Computed values

orthorhombic MnFe$_2$Ni$_3$ in Pmmm, No. 47
functional: PET-OMat-S (machine-learned potential)
modulus of rigidity (Hill average): 63.06 GPa
Hill Young's modulus E$_H$: 155.2 GPa
VRH Poisson's ratio: 0.231
aggregate compressional wave velocity V$_P$: 4.654 km/s
transverse wave speed c$_T$ in a polycrystalline solid: 2.753 km/s
Θ$_D$ (elastic): 403.4 K

rhombohedral ScGaAlInO$_6$ in R3, No. 146
functional: MACE-MPA-0 (machine-learned potential)
modulus of rigidity (Hill average): 84.12 GPa
Hill Young's modulus E$_H$: 219.1 GPa
elastic constant C$_{11}$: 322.9 GPa
elastic constant C$_{12}$: 150.2 GPa
elastic constant C$_{13}$: 114.9 GPa
elastic constant C$_{33}$: 272.4 GPa

PtLiAgH2 in C2/c
functional: PET-OMat-S (machine-learned potential)
modulus of rigidity (Hill average): 27.68 GPa
Hill Young's modulus E$_H$: 73.04 GPa
highest Γ-point phonon frequency of the simulation cell: 1929 cm^-1
VRH Poisson's ratio: 0.320
aggregate compressional wave velocity V$_P$: 3.374 km/s
transverse wave speed c$_T$ in a polycrystalline solid: 1.738 km/s

cubic Pb$_4$Se$_3$S in Pm$\bar{3}$m, No. 221
functional: WC
modulus of rigidity (Hill average): 30.84 GPa
Hill Young's modulus E$_H$: 78.24 GPa
formation energy referenced to the Fm$\bar{3}$m phases of PbS and PbSe: 10.27 meV/atom
VRH Poisson's ratio: 0.269
aggregate compressional wave velocity V$_P$: 3.483 km/s
transverse wave speed c$_T$ in a polycrystalline solid: 1.960 km/s

orthorhombic TaW$_6$ in Fmmm, No. 69
functional: EAM (force field)
modulus of rigidity (Hill average): 140.4 GPa
Hill Young's modulus E$_H$: 362.7 GPa
VRH Poisson's ratio: 0.292
aggregate compressional wave velocity V$_P$: 5.024 km/s
transverse wave speed c$_T$ in a polycrystalline solid: 2.724 km/s
Θ$_D$ (elastic): 358.4 K

chalcopyrite MgSiAs2 in I-42d
functional: SevenNet-0 (machine-learned potential)
modulus of rigidity (Hill average): 19.72 GPa
Hill Young's modulus E$_H$: 53.18 GPa
elastic constant C$_{11}$: 80.80 GPa
elastic constant C$_{12}$: 51.93 GPa
elastic constant C$_{13}$: 47.23 GPa
elastic constant C$_{33}$: 73.70 GPa

tetragonal CoNi$_2$Cu in P4mm, No. 99
functional: EAM (force field)
modulus of rigidity (Hill average): 74.93 GPa
Hill Young's modulus E$_H$: 195.0 GPa
elastic constant C$_{11}$: 290.0 GPa
elastic constant C$_{12}$: 67.50 GPa
elastic constant C$_{13}$: 135.1 GPa
elastic constant C$_{33}$: 216.7 GPa

cubic MgCd$_3$O$_4$ in Pm$\bar{3}$m, No. 221
functional: MACE-MPA-0 (machine-learned potential)
modulus of rigidity (Hill average): 51.42 GPa
Hill Young's modulus E$_H$: 135.9 GPa
VRH Poisson's ratio: 0.322
aggregate compressional wave velocity V$_P$: 5.332 km/s
transverse wave speed c$_T$ in a polycrystalline solid: 2.735 km/s
Θ$_D$ (elastic): 389.4 K

tetragonal Cd$_4$ZnSe$_5$ in I$\bar{4}$m2, No. 119
functional: SevenNet-0 (machine-learned potential)
modulus of rigidity (Hill average): 14.21 GPa
Hill Young's modulus E$_H$: 38.71 GPa
elastic constant C$_{11}$: 70.05 GPa
elastic constant C$_{12}$: 29.39 GPa
elastic constant C$_{13}$: 40.95 GPa
elastic constant C$_{33}$: 59.15 GPa

Sr2Ca2SnGe in Pmn21
functional: PET-OMat-S (machine-learned potential)
modulus of rigidity (Hill average): 19.01 GPa
Hill Young's modulus E$_H$: 46.90 GPa
highest Γ-point phonon frequency of the simulation cell: 185.1 cm^-1
formation energy referenced to the Pnma phases of SrCaSn and SrCaGe: 8.227 meV/atom
VRH Poisson's ratio: 0.234
aggregate compressional wave velocity V$_P$: 3.833 km/s

zinc-blende GaN
functional: PET-MAD-S 1.6 (machine-learned potential)
modulus of rigidity (Hill average): 110.2 GPa
Hill Young's modulus E$_H$: 277.0 GPa
elastic constant C$_{11}$: 273.8 GPa
elastic constant C$_{12}$: 147.2 GPa
elastic constant C$_{44}$: 159.8 GPa
VRH Poisson's ratio: 0.256
experiment: C11 285 GPa (4.7 K, picosecond acoustics); GaN (F-43m): Young's modulus 293 GPa (film, Berkovich nanoindentation), C12 149 GPa (film, 515 nm, 295 K, surface Brillouin scattering), C44 157.7 GPa (film, 515 nm, 295 K, surface Brillouin scattering); GaN (P63mc): shear modulus 118 GPa, Poisson's ratio 0.18 (single crystal, 298 K)

zinc-blende GaAs
functional: DFT-PBE
remark: doubtful: the k-mesh, or the interpolation on it, may be too coarse
modulus of rigidity (Hill average): 35.45 GPa
Hill Young's modulus E$_H$: 86.54 GPa
elastic constant C$_{11}$: 87.39 GPa
elastic constant C$_{12}$: 33.72 GPa
elastic constant C$_{44}$: 42.72 GPa
VRH Poisson's ratio: 0.221
experiment: shear modulus 48.7 GPa, Young's modulus 120 GPa (zincblende), C11 119 GPa (300 K), C12 53.8 GPa (zincblende, 300 K, recommended value), C44 60.4 GPa, Poisson's ratio 0.25

cubic Si$_4$GeC$_3$ in P$\bar{4}$3m, No. 215
functional: DFT-PBEsol
modulus of rigidity (Hill average): 107.6 GPa
Hill Young's modulus E$_H$: 264.2 GPa
formation energy referenced to the F$\bar{4}$3m phases of SiGe and SiC: 389.2 meV/atom
VRH Poisson's ratio: 0.228
empirical Vickers hardness estimate: 16.24 GPa
aggregate compressional wave velocity V$_P$: 9.159 km/s

LiAg3O2 in R-3m
functional: DFT-PBEsol
modulus of rigidity (Hill average): 2.65 GPa
Hill Young's modulus E$_H$: 7.86 GPa
elastic constant C$_{11}$: 74.59 GPa
elastic constant C$_{12}$: 68.89 GPa
elastic constant C$_{13}$: 72.71 GPa
elastic constant C$_{33}$: 97.15 GPa

triclinic MgH$_2$WO$_5$ in P$\bar{1}$, No. 2
functional: MACE-MPA-0 (machine-learned potential)
modulus of rigidity (Hill average): 28.12 GPa
Hill Young's modulus E$_H$: 72.28 GPa
highest Γ-point phonon frequency of the simulation cell: 3530 cm^-1
VRH Poisson's ratio: 0.285
aggregate compressional wave velocity V$_P$: 4.682 km/s
transverse wave speed c$_T$ in a polycrystalline solid: 2.566 km/s

monoclinic Ni$_2$CuAu$_5$ in P2/m, No. 10
functional: PET-OMat-S (machine-learned potential)
modulus of rigidity (Hill average): 29.61 GPa
Hill Young's modulus E$_H$: 83.26 GPa
highest Γ-point phonon frequency of the simulation cell: 230.8 cm^-1
formation energy referenced to the R$\bar{3}$m phases of NiCu$_3$ and NiAu$_3$: 11.57 meV/atom
VRH Poisson's ratio: 0.406
aggregate compressional wave velocity V$_P$: 3.464 km/s

ZrTiSi2 in Pmn21
functional: PET-OMAD-S (machine-learned potential)
modulus of rigidity (Hill average): 93.13 GPa
Hill Young's modulus E$_H$: 229.2 GPa
VRH Poisson's ratio: 0.230
aggregate compressional wave velocity V$_P$: 7.221 km/s
transverse wave speed c$_T$ in a polycrystalline solid: 4.274 km/s
Θ$_D$ (elastic): 560.5 K

orthorhombic Ga$_2$PAs in Pmn2$_1$, No. 31
functional: PET-OMAD-S (machine-learned potential)
modulus of rigidity (Hill average): 41.18 GPa
Hill Young's modulus E$_H$: 103.4 GPa
VRH Poisson's ratio: 0.256
empirical Vickers hardness estimate: 6.218 GPa
aggregate compressional wave velocity V$_P$: 5.127 km/s
transverse wave speed c$_T$ in a polycrystalline solid: 2.938 km/s

trigonal InAlN$_2$ in P3m1, No. 156
functional: PET-OMat-S (machine-learned potential)
modulus of rigidity (Hill average): 80.94 GPa
Hill Young's modulus E$_H$: 205.3 GPa
elastic constant C$_{11}$: 254.5 GPa
elastic constant C$_{12}$: 92.14 GPa
elastic constant C$_{13}$: 80.26 GPa
elastic constant C$_{33}$: 317.0 GPa

orthorhombic Zr$_3$RhCu$_2$ in Cmmm, No. 65
functional: PET-OMAD-S (machine-learned potential)
modulus of rigidity (Hill average): 25.01 GPa
Hill Young's modulus E$_H$: 70.47 GPa

rhombohedral W$_2$Mo$_5$ in R$\bar{3}$m, No. 166
functional: EAM (force field)
modulus of rigidity (Hill average): 133.0 GPa
Hill Young's modulus E$_H$: 347.1 GPa
elastic constant C$_{11}$: 469.3 GPa
elastic constant C$_{12}$: 205.8 GPa
elastic constant C$_{13}$: 212.2 GPa
elastic constant C$_{33}$: 464.6 GPa

monoclinic AlInGa4N6 in #8
functional: SevenNet-l3i5+D3(BJ) (machine-learned potential)
modulus of rigidity (Hill average): 86.41 GPa
Hill Young's modulus E$_H$: 222.2 GPa
highest Γ-point phonon frequency of the simulation cell: 677.8 cm^-1
formation energy referenced to the Cmc21 phases of InGa$_2$N$_3$ and AlGa$_2$N$_3$: 17.35 meV/atom

hexagonal WSiC$_2$ in P6$_3$mc, No. 186
functional: SevenNet-l3i5 (machine-learned potential)
modulus of rigidity (Hill average): 83.04 GPa
Hill Young's modulus E$_H$: 227.5 GPa
elastic constant C$_{11}$: 421.0 GPa
elastic constant C$_{12}$: 209.3 GPa
elastic constant C$_{13}$: 215.4 GPa
elastic constant C$_{33}$: 508.8 GPa

tetragonal HfZrGe$_2$O$_8$ in I$\bar{4}$, No. 82
functional: MACE-MPA-0 (machine-learned potential)
modulus of rigidity (Hill average): 90.44 GPa
Hill Young's modulus E$_H$: 237.3 GPa
elastic constant C$_{11}$: 388.6 GPa
elastic constant C$_{12}$: 148.1 GPa
elastic constant C$_{13}$: 135.1 GPa
elastic constant C$_{33}$: 297.2 GPa

hexagonal HfWN$_2$ in P$\bar{6}$, No. 174
functional: MACE-MPA-0 (machine-learned potential)
modulus of rigidity (Hill average): 49.78 GPa
Hill Young's modulus E$_H$: 139.8 GPa
elastic constant C$_{11}$: 293.7 GPa
elastic constant C$_{12}$: 265.5 GPa
elastic constant C$_{13}$: 147.5 GPa
elastic constant C$_{33}$: 476.6 GPa

rhombohedral Pb$_5$S$_4$Se in R$\bar{3}$m, No. 166
functional: PET-MAD-S 1.6 (machine-learned potential)
modulus of rigidity (Hill average): 26.34 GPa
Hill Young's modulus E$_H$: 68.06 GPa
elastic constant C$_{11}$: 88.23 GPa
elastic constant C$_{12}$: 31.57 GPa
elastic constant C$_{13}$: 44.03 GPa
elastic constant C$_{33}$: 75.12 GPa

rhombohedral As$_3$P in R$\bar{3}$m, No. 166
functional: rev-vdW-DF2
modulus of rigidity (Hill average): 33.89 GPa
Hill Young's modulus E$_H$: 82.86 GPa
elastic constant C$_{11}$: 132.7 GPa
elastic constant C$_{12}$: 43.14 GPa
elastic constant C$_{13}$: 32.31 GPa
elastic constant C$_{33}$: 43.04 GPa

Y2TaNbO8 in C2
functional: MACE-MPA-0 (machine-learned potential)
modulus of rigidity (Hill average): 62.63 GPa
Hill Young's modulus E$_H$: 163.7 GPa
highest Γ-point phonon frequency of the simulation cell: 774.5 cm^-1
formation energy referenced to the C2/c phases of YTaO$_4$ and YNbO$_4$: 0.605 meV/atom
VRH Poisson's ratio: 0.307
aggregate compressional wave velocity V$_P$: 5.979 km/s

cubic BaSnO$_3$
functional: PET-OMat-S (machine-learned potential)
modulus of rigidity (Hill average): 87.39 GPa
Hill Young's modulus E$_H$: 215.2 GPa
elastic constant C$_{11}$: 247.8 GPa
elastic constant C$_{12}$: 76.30 GPa
elastic constant C$_{44}$: 88.50 GPa
VRH Poisson's ratio: 0.231
experiment: shear modulus 99.9 GPa (ceramic, 298 K, 95% dense), Young's modulus 244 GPa (cubic, ceramic), Poisson's ratio 0.22 (cubic, ceramic, 298 K, about 95% dense, derived from measured E and G)

spinel CdCr2S4 in Fd-3m
functional: DFT-PBE
modulus of rigidity (Hill average): 31.97 GPa
Hill Young's modulus E$_H$: 84.89 GPa
elastic constant C$_{11}$: 111.3 GPa
elastic constant C$_{12}$: 67.58 GPa
elastic constant C$_{44}$: 41.26 GPa
maximum atom-resolved spin moment: 2.721 μ_B
experiment: ordered moment 3 μB (normal cubic spinel, single crystal, for Cr, 2 K, SQUID magnetometry)

AlV2Re in Fm-3m
functional: PET-OMAD-S (machine-learned potential)
modulus of rigidity (Hill average): 48.60 GPa
Hill Young's modulus E$_H$: 135.3 GPa
elastic constant C$_{11}$: 233.7 GPa
elastic constant C$_{12}$: 197.8 GPa
elastic constant C$_{44}$: 92.25 GPa
highest Γ-point phonon frequency of the simulation cell: 366.2 cm^-1

tetragonal Na$_2$AgCuI$_4$ in P$\bar{4}$2m, No. 111
functional: PET-MAD-S 1.6 (machine-learned potential)
modulus of rigidity (Hill average): 2.40 GPa
Hill Young's modulus E$_H$: 6.94 GPa
highest Γ-point phonon frequency of the simulation cell: 174.8 cm^-1